{"formula": "ordered Hf₀.₇₅Zr₀.₂₅O₂", "sg": "P1", "xc": "r2SCAN", "remark": "without LO-TO splitting", "highest optical phonon frequency at Γ [cm⁻¹]": 737}
{"formula": "Nb₃Al₅Ga₆MgO₂₄", "sg": "Cm", "xc": "r2SCAN", "remark": "without LO-TO splitting", "highest optical phonon frequency at Γ [cm⁻¹]": 850}
{"formula": "Ga2TaNb3O12", "sg": "Cmmm", "xc": "r2SCAN", "remark": "without LO-TO splitting", "highest optical phonon frequency at Γ [cm⁻¹]": 855}
{"formula": "Li2CN2", "sg": "I4/mmm", "xc": "r2SCAN", "remark": "without LO-TO splitting", "highest optical phonon frequency at Γ [cm⁻¹]": 2058, "expt.": "highest zone-centre phonon 2035 cm⁻¹ (powder, diffuse-reflectance FTIR)"}
{"formula": "GeBO₃", "sg": "R3̄", "xc": "HSE06", "remark": "without LO-TO splitting", "highest optical phonon frequency at Γ [cm⁻¹]": 1255}
{"formula": "nickel niobate", "sg": "P4₂/mnm", "xc": "r2SCAN+U", "remark": "without LO-TO splitting", "highest optical phonon frequency at Γ [cm⁻¹]": 857, "expt.": "NiNb2O6 (columbite, orthorhombic, Pbcn): highest zone-centre phonon 882 cm⁻¹ (powder, 300 K, micro-Raman)"}
{"formula": "Sn₃MgGe₄Te₈", "sg": "R3m", "xc": "r2SCAN+rVV10", "remark": "without LO-TO splitting", "highest optical phonon frequency at Γ [cm⁻¹]": 178}
{"formula": "SrTaO2N", "sg": "Cc", "xc": "r2SCANh", "remark": "without LO-TO splitting", "highest optical phonon frequency at Γ [cm⁻¹]": 1005}
{"formula": "Zn₁₀Si₉As₄P₁₂Te₄", "sg": "I4̄", "xc": "r2SCANh", "remark": "without LO-TO splitting", "highest optical phonon frequency at Γ [cm⁻¹]": 484}
{"formula": "MnTi₂O₅ (manganese titanium oxide)", "sg": "C2/c", "xc": "r2SCAN", "remark": "without LO-TO splitting", "highest optical phonon frequency at Γ [cm⁻¹]": 742}
{"formula": "ScAl₁₃N₁₄ (scandium aluminum nitride)", "sg": "P3", "xc": "r2SCAN", "remark": "without LO-TO splitting", "highest optical phonon frequency at Γ [cm⁻¹]": 816}
{"formula": "BiRuO₄ (bismuth ruthenium oxide)", "sg": "P2₁/c", "xc": "r2SCAN+U", "remark": "without LO-TO splitting", "highest optical phonon frequency at Γ [cm⁻¹]": 753}